U5Ge3 (P63/mcm): calculated and measured properties

### Formation energy
| source | value | notes |
|---|---|---|
| PBE | -0.043 eV/atom | calculated |
| measured | -56.2 kcal/mol, or -0.305 eV/atom | formation enthalpy, 298 K |

### Volume
| source | value | notes |
|---|---|---|
| PBE | 21.6 Å³/atom | calculated |
| measured | 23.05 Å³/atom | diffraction |